DFT results

WTaO4 (#113), N incorporated on the O sublattice (next to 2 Ta and 1 W), substitution level 1/16
functional: r2SCAN meta-GGA
cell parameter a: 4.918 Å
c lattice constant: 5.690 Å
mean dopant-site bond length (CN = 3): 2.005 Å
change in average atomic volume: 0.130 %

Ti2TaNbRu4 (#123)
functional: r2SCAN meta-GGA
cell parameter a: 4.404 Å
c lattice constant: 6.243 Å

WSnS4 (Pmma)
functional: PBE+D3(BJ)
cell parameter a: 11.15 Å
length of lattice vector b: 3.347 Å
c lattice constant: 6.408 Å
density: 5.981 g/cc
mean nearest-neighbour distance: 2.442 Å
average distance from Sn to its 6 nearest neighbors: 2.700 Å

Sn2SSe (#38)
functional: r2SCAN+rVV10
cell parameter a: 4.155 Å
length of lattice vector b: 4.172 Å
c lattice constant: 11.66 Å
density: 5.726 g/cc
mean nearest-neighbour distance: 2.638 Å
average layer-to-layer distance: 5.829 Å

Sc2TeSe (#156), S incorporated on the Te sublattice (site 2 of 3), substitution level 1/9
functional: PBE+D3(BJ)
cell parameter a: 3.842 Å
c lattice constant: 22.03 Å
mean dopant-site bond length (CN = 6): 2.617 Å
change in average atomic volume: -1.673 %

4H-SnS2
functional: PBE+D3(BJ)
cell parameter a: 3.667 Å
c lattice constant: 11.61 Å
density: 4.491 g/cc
mean nearest-neighbour distance: 2.582 Å
average layer-to-layer distance: 5.806 Å
measured: a = 3.647, c = 11.811 Å (4-layer polytype); SnS2 (P-3m1): density = 4.5 g/cm³ (288 to 298 K)

TaNbP2 (#1), As incorporated on the P sublattice (site 3 of 4), substitution level 1/12
functional: r2SCAN meta-GGA
cell parameter a: 3.333 Å
length of lattice vector b: 6.198 Å
c lattice constant: 6.691 Å
mean dopant-site bond length (CN = 6): 2.584 Å
change in average atomic volume: 0.849 %

ScInN2 (#10), C incorporated on the N sublattice (site 3 of 4), substitution level 1/12
functional: r2SCAN meta-GGA
cell parameter a: 5.617 Å
length of lattice vector b: 3.252 Å
c lattice constant: 8.020 Å
mean dopant-site bond length (CN = 6): 2.316 Å
change in average atomic volume: 0.992 %

SnBiSbTe4, sheet
functional: DFT (PBE)
cell parameter a: 4.402 Å
out-of-plane distance between the outermost atoms: 11.21 Å

HfTiSi4 (F222)
functional: DFT (PBEsol)
cell parameter a: 4.894 Å
length of lattice vector b: 8.379 Å
c lattice constant: 8.690 Å
density: 6.314 g/cc
mean nearest-neighbour distance: 2.575 Å
shortest interatomic contact: 2.561 Å

beta-InSe (P63/mmc), S substituting for Se, 1 in 16
functional: r2SCAN+D3(BJ)
cell parameter a: 4.013 Å
c lattice constant: 16.92 Å
mean dopant-site bond length (CN = 3): 2.543 Å
change in average atomic volume: -0.645 %

CoNiGeSi (Pmn21)
functional: DFT (PBEsol)
cell parameter a: 3.226 Å
length of lattice vector b: 5.258 Å
c lattice constant: 5.797 Å
density: 7.374 g/cc
mean nearest-neighbour distance: 2.285 Å
shortest interatomic contact: 2.244 Å

K2ClI (P4/mmm)
functional: DFT (PBEsol)
cell parameter a: 4.737 Å
c lattice constant: 6.699 Å
density: 2.657 g/cc
mean nearest-neighbour distance: 3.349 Å
average distance from K to its 6 nearest neighbors: 3.350 Å

BaAl5O9 (P63/mmc), C substituting for O (site 1 of 3), 1 in 18
functional: DFT (PBE)
cell parameter a: 5.737 Å
c lattice constant: 13.58 Å
mean dopant-site bond length (CN = 2): 1.972 Å
change in average atomic volume: 1.737 %

NbWS2Te2 (#156), Bi incorporated on the Te sublattice (next to 3 Nb), 25% Bi-doped
functional: PBE+D3(BJ)
cell parameter a: 3.340 Å
c lattice constant: 13.09 Å
mean dopant-site bond length (CN = 3): 3.099 Å
change in average atomic volume: -0.438 %

ScInO3 (R-3)
functional: r2SCAN meta-GGA
cell parameter a: 5.432 Å
c lattice constant: 14.44 Å
density: 5.609 g/cc
mean nearest-neighbour distance: 2.085 Å
shortest interatomic contact: 2.073 Å

bcc Fe (Im-3m), Ni substituting for Fe, 1 in 32
functional: DFT (PBEsol)
cell parameter a: 2.790 Å
mean dopant-site bond length (CN = 8): 2.428 Å
change in average atomic volume: 0.334 %

RhPtO4 (#156)
functional: PBE+D3(BJ)
cell parameter a: 3.109 Å
c lattice constant: 8.528 Å

HfSTe (P3m1)
functional: PBE+D3(BJ)
cell parameter a: 3.738 Å
c lattice constant: 6.231 Å
density: 7.449 g/cc
mean nearest-neighbour distance: 2.651 Å
average layer-to-layer distance: 6.231 Å

CsLaS2 (#166), Cl incorporated on the S sublattice, substitution level 1/14
functional: DFT (PBE)
cell parameter a: 4.346 Å
c lattice constant: 24.20 Å
mean dopant-site bond length (CN = 3): 3.114 Å
change in average atomic volume: -0.284 %

α-Mg3Bi2 (#164), Ag incorporated on the Mg sublattice (6-fold site), substitution level 1/18
functional: DFT (PBEsol)
cell parameter a: 4.668 Å
c lattice constant: 7.254 Å
mean dopant-site bond length (CN = 6): 3.118 Å
change in average atomic volume: -0.560 %

Ge2Si (#156), As incorporated on the Ge sublattice (next to 3 Ge and 1 Si), 2.78% arsenic-substituted, +4.5% equibiaxial strain in (0001) ∥ cubic {111}
functional: DFT (PBEsol)
cell parameter a: 4.138 Å
c lattice constant: 9.500 Å
mean dopant-site bond length (CN = 4): 2.532 Å
change in average atomic volume: -0.166 %

orthorhombic CaMnO3
functional: DFT (PBE)
remark: not the ground state
cell parameter a: 5.353 Å
length of lattice vector b: 7.498 Å
c lattice constant: 5.286 Å
density: 4.477 g/cc
mean nearest-neighbour distance: 2.001 Å
shortest interatomic contact: 1.918 Å
measured: a = 5.279, b = 7.448, c = 5.264 Å (orthorhombic distorted perovskite, Pnma setting, on the paper's own axes)

Al3P2As (#44)
functional: DFT (PBEsol)
cell parameter a: 3.917 Å
length of lattice vector b: 11.75 Å
c lattice constant: 5.539 Å